## ordered Si0.5Ge0.5 (P63/mmc)
DFT-PBE results
frequency of the lowest Γ-point optical mode (negative values denote imaginary frequencies): 113.5 cm-1

## vacancy-ordered double perovskite Cs2TeCl6 (Fm-3m), -0.5% uniaxial strain along [110]
DFT (LDA) results
remark: doubtful
electron effective mass: 0.48 m0

## Cd5Pb3Te8 (Cm)
DFT-PBE results
reciprocal of the direction-averaged inverse hole effective mass: 0.661 m0

## Ni5AuZn6 (Pmmm), +2% isotropic strain within the (100) plane
SevenNet-0 (machine-learned potential) results
remark: doubtful: it relaxed to a cell whose proportions differ from the given one's by over 8%
E_strain: 0.269 meV atom⁻¹
avg. in-plane stress (+ = tension): 0.030 GPa

## ordered ZnS0.6Se0.4 (Cm)
DFT-PBEsol results
calculated direct band gap: 1.478 eV

## LuMnHg2 (P4/mmm), (100) in-plane biaxial strain of +2%, no out-of-plane cell relaxation
DFT-PBEsol results
mean nearest-neighbour distance: 2.954 Å
min. Mn–1NN distance: 2.900 Å
longest Mn–neighbour distance in the first coordination sphere: 2.900 Å

## Mo2Nb4C3N3 (P3m1)
MACE-MPA-0 (machine-learned potential) results
formation energy per atom: -0.54 eV atom⁻¹

## In6CrO12 (R-3)
DFT-PBE results
remark: doubtful: it includes the strain energy of another functional's geometry
formation energy per atom: -1.46 eV atom⁻¹

## CrVO4 (chromium vanadate) (Cmmm)
DFT (LDA) results
average DOS within approximately ±0.2 eV of the Fermi level: 0.417 states/eV per atom
degree of spin polarisation around EF: 72.58 %
largest on-site spin moment: 2.005 μB
experiment: CrVO4 (Cmcm): ordered moment = 2.1 μB (powder, for Cr, 4.2 K, low-resolution neutron diffraction)

## TiPtSe2Te2 (P3m1)
AM05 results
remark: doubtful: the average over energy may be far from the value at the Fermi level itself, and can even change the other way
average DOS within approximately ±0.4 eV of the Fermi level: 0.410 states/eV per atom

## Pb3Si5 (Amm2)
DFT-PBEsol results
longest Si–neighbour distance in the first coordination sphere: 2.740 Å

## Ca3InCoO6 (R-3c)
PBE+U results
net magnetic moment μ: 0.00 μB/atom

## θ-alumina (C2/m), +1.6% isotropic strain within the (001) plane
GW (G0W0 from PBE) results
calculated direct band gap: 7.208 eV
experiment: unstrained Al2O3 (α, R-3c): band gap = 8.8 eV (300 K)

## Al5N3As2 (I-4m2)
DFT-PBEsol results
formation energy per atom: -0.75 eV atom⁻¹

## berndtite (tin disulfide) (P-3m1), -1.6% isotropic strain within the (0001) plane
DFT (LDA) results
E_strain: 5.568 meV atom⁻¹
avg. in-plane stress (+ = tension): -2.622 GPa

## L12 MnZn3 (Pm-3m)
DFT-r2SCAN results
remark: not the ground state
average DOS within approximately ±0.2 eV of the Fermi level: 0.477 states/eV per atom
average band velocity magnitude at EF: 6.558 10⁵ m/s
degree of spin polarisation around EF: -43.90 %
largest on-site spin moment: 3.582 μB
experiment: MnZn3 (α): ordered moment = 2.5 μB (for Mn, neutron diffraction)

## KLaZr2O6 (Fm-3m)
DFT-PBE results
Hill shear modulus: 85.53 GPa
isotropic Young's modulus in the Voigt–Reuss–Hill (VRH) scheme: 217.4 GPa
elastic constant C11: 318.9 GPa
elastic constant C12: 77.59 GPa
elastic constant C44: 67.76 GPa

## TiV2W3N6 (Imm2), ε_[001] = +3%, uniaxial
DFT-r2SCAN results
volume: 9.7 Å3/atom

## Bi2O2Te (bismuth oxytelluride) (I4/mmm)
PET-OMAD-S (machine-learned potential) results
elastic constant C44: 27.22 GPa

## CdS (cadmium sulfide) (P63mc), +1.5% isotropic strain within the (10-10) plane
Stillinger-Weber (force field) results
E_strain: 4.525 meV atom⁻¹
avg. in-plane stress (+ = tension): 1.914 GPa

## TiReSi (P-62m), ε_[0001] = +3%, uniaxial
DFT-PBE results
frequency of the lowest Γ-point optical mode (negative values denote imaginary frequencies): 140.6 cm-1

## bronze-phase titanium dioxide, ε_[010] = +1.5%, uniaxial
Buckingham (force field) results
volume: 12.0 Å3/atom
experiment: unstrained TiO2 (P42/mnm): volume = 10.41 Å³/atom (diffraction)

## ordered Sc0.8Al0.2N (R-3m)
DFT-PBEsol results
volume: 10.6 Å3/atom

## Ga5AlP6 (P3m1)
PET-MAD-S 1.6 (machine-learned potential) results
volume: 20.3 Å3/atom

## In3Se2S, sheet
DFT-PBE results
lattice parameter a: 4.030 Å
cell parameter along the b axis: 20.91 Å
mean nearest-neighbour distance: 2.617 Å
vertical distance between the top and bottom atoms: 5.476 Å

## CrMnB8 (P2/m)
LAK results
remark: doubtful: it includes the strain energy of another functional's geometry
formation energy per atom: -0.12 eV atom⁻¹

## cubic perovskite yttrium orthoaluminate (Pm-3m)
MACE-MPA-0 (machine-learned potential) results
Hill shear modulus: 128.1 GPa
isotropic Young's modulus in the Voigt–Reuss–Hill (VRH) scheme: 314.0 GPa
elastic constant C11: 346.3 GPa
elastic constant C12: 113.6 GPa
elastic constant C44: 136.5 GPa
Poisson's ratio (Hill): 0.226

## ordered Mg0.5Zn0.5S0.75Se0.25 (P3m1)
DFT-PBEsol results
elastic constant C33: 112.0 GPa
elastic constant C44: 17.81 GPa
Poisson's ratio (Hill): 0.343
speed of sound (longitudinal, polycrystalline): 5.225 km s⁻¹
shear sound speed (polycrystalline): 2.552 km s⁻¹
elastic-constant Debye temperature TD: 306.2 K

## rutile vanadium dioxide (P42/mnm), +2.4% isotropic strain within the (001) plane
DFT-PBEsol results
average DOS within approximately ±0.2 eV of the Fermi level: 0.567 states/eV per atom
largest on-site spin moment: 0.960 μB
avg. in-plane stress (+ = tension): 9.744 GPa

## delta-TaN (Fm-3m)
DFT-PBE results
average band velocity magnitude at EF: 9.836 10⁵ m/s

## Co2CS (Pmn21)
DFT-PBE results
formation energy per atom: 0.11 eV atom⁻¹

## MnCo2 (P-3m1), ε_[1-100] = +2%, uniaxial
PET-OMat-S (machine-learned potential) results
volume: 10.8 Å3/atom